Calculated properties

- potassium trifluorochromate(II) (KCrF3) (#62): HSE06 hybrid DFT volume per atom 15.0 Å³ per atom; vs expt.: KCrF3 (I4/mcm): volume 14.69 Å³/atom (diffraction)